{"compound": "MgHf3Pd4", "space_group": "P4/mmm, No. 123", "system": "neutral antisite hafnium on the palladium sublattice, 32-atom simulation cell", "method": "BEEF-vdW", "density of states within about 0.4 eV of the Fermi level [states/eV per atom]": 0.859}
{"compound": "CuPdBiSe3", "space_group": "P212121", "system": "(001) surface, 6.7 Å film", "method": "HSE", "surface energy [J/m²]": 0.18}
{"compound": "TaPd2Zn(110) surface", "space_group": "P4/mmm, No. 123", "system": "t_film = 4.0 Å", "method": "PBEsol+DMFT", "largest lasting moment of a d shell in the paramagnet [μB]": 0.017, "largest instantaneous moment of a d shell [μB]": 0.666, "mass enhancement of the quasiparticles": 1.011}
{"compound": "Y2Ir4NiGa3", "space_group": "C222, No. 21", "system": "rhodium-on-iridium substitution (site 1 of 3), 1 in every 12 substituted", "method": "r²SCAN", "density of states within about 0.4 eV of the Fermi level [states/eV per atom]": 0.617}
{"compound": "MgHfPtPd(110) surface", "space_group": "F-43m, No. 216", "system": "t_film = 6.8 Å", "method": "r²SCAN", "mean distance to the nearest neighbour [Å]": 2.715, "distance between the film's outermost nuclei [Å]": 5.031, "shortest distance between two atoms [Å]": 2.650}
{"compound": "LuFe4Al8", "space_group": "I4/mmm, No. 139", "method": "r²SCAN", "density of states within about 0.4 eV of the Fermi level [states/eV per atom]": 0.463, "spin polarisation near the Fermi level [%]": -39.40, "largest spin moment on one atom [μB]": 1.962, "experiment": "ordered moment = 1.3 μB (for Fe)"}
{"compound": "Lu2Sc2Cu4O4SeS3", "space_group": "I4mm, No. 107", "method": "SevenNet-0 (machine-learned potential)", "formation energy [eV per atom]": -1.95}
{"compound": "SrCuO4(001) surface", "space_group": "P-1, No. 2", "system": "t_film = 6.1 Å", "method": "HISS", "computed band gap [eV]": 0.00}
{"compound": "Cr4InGeC2", "space_group": "P-6m2", "system": "Al substituting for Ge, 1 in 4", "method": "LDA", "remark": "doubtful: the cells may be in different spin or electronic states, so their differences needn't come from the stated change", "net spin moment of the cell [μB]": 0.080}
{"compound": "CsHF", "space_group": "C2/m, No. 12", "system": "barium-on-cesium substitution, 1 in every 8 substituted", "method": "r²SCAN", "net spin moment of the cell [μB]": 1, "largest spin moment on one atom [μB]": 0.010}
{"compound": "rhombohedral MoS2", "system": "germanium-on-molybdenum substitution, 1 in every 16 substituted", "method": "HSE06+D3(BJ)", "remark": "doubtful: it includes the strain energy of another functional's geometry", "substitution energy [eV]": 5.64}
{"compound": "ScNbCo2", "space_group": "P4/mmm", "method": "r²SCAN", "magnetic moment [μB per atom]": 0.53}